AlBN2 (R3m), biaxially strained by -1% in the (0001) plane / DFT-PBEsol / cell length a 2.818 Å / cell parameter along the c axis 14.06 Å / ρ 3.390 g cm⁻³ / average distance from each atom to its closest neighbor 1.636 Å / shortest B–neighbor distance in the first coordination shell 1.519 Å / first-shell B bond distance (max.) 1.519 Å
GeSi2N4 (Pm), -0.8% uniaxial strain parallel to [001] / SevenNet-0+D3(BJ) (machine-learned potential) / volume per atom 11.0 Å^3/atom
IrCu2Al3 (Fmm2) / SevenNet-l3i5 (machine-learned potential) (remark: doubtful: it relaxed to a cell whose proportions differ from the given one's by over 8%) / lowest Γ-point phonon frequency excluding acoustic modes (imaginary reported as negative) -95.97 cm⁻¹
Cd3Zn3STe5 (P3m1), on the lattice of Hg3Zn3STe5 / DFT-HSE06 / calculated VBM–CBM gap 1.28 eV
ZrS3 (P2_1/m), biaxially strained by +1% in the (001) plane / r²SCAN+D3(BJ) / lowest Γ-point phonon frequency excluding acoustic modes (imaginary reported as negative) 82.65 cm⁻¹
MgCdZn3O5 (R3m) / DFT-r2SCAN / calculated VBM–CBM gap 0.83 eV
α-CsCl, biaxially strained by +1.5% in the (001) plane / DFT-PBE / static relative permittivity 11.2 [measured: unstrained CsCl (Pm-3m): static permittivity = 7.2]
rock-salt GaSb / rev-vdW-DF2 / volume per atom 24.0 Å^3/atom
Y3AlO6 (Cm), +1.2% biaxial strain in the (001) plane / PET-OMAD-S (machine-learned potential) / energy relative to the unstrained structure 2.459 meV per atom / half-trace of the in-plane stress tensor (compression negative) 1.248 GPa
In4P3As (Amm2) / DFT-r2SCAN / enthalpy of formation -0.37 eV/atom
Ba2ZrTiO6 (P4/mmm), -0.5% uniaxial strain parallel to [001] / DFT-PBEsol / volume per atom 13.7 Å^3/atom
Sn2MgSe3 (P4/nmm) / HSE06@PBE / calculated min. direct gap 1.087 eV
SnPbGe2 (R3m), +1% uniaxial strain parallel to [0001] / MACE-MPA-0 (machine-learned potential) / energy relative to the unstrained structure 0.464 meV per atom / σ (uniaxial, tension positive) 0.490 GPa
KYF4 (R-3m), shear strain of +4.5% between the [0001] and [1-100] directions / DFT-PBE / lowest Γ-point phonon frequency excluding acoustic modes (imaginary reported as negative) 81.70 cm⁻¹
CsGeClI2 (P4/mmm) / DFT-PBEsol / G_Hill 13.92 GPa / polycrystalline Young's modulus (Hill) 35.11 GPa / single-crystal elastic constant C11 54.78 GPa / single-crystal elastic constant C12 5.10 GPa / single-crystal elastic constant C13 11.23 GPa
Al4TeSeS2 (P3m1) / rVV10 / reciprocal of the direction-averaged inverse hole effective mass 0.313 m0 / G_Hill 17.70 GPa / polycrystalline Young's modulus (Hill) 44.81 GPa / single-crystal elastic constant C11 90.76 GPa / single-crystal elastic constant C12 25.73 GPa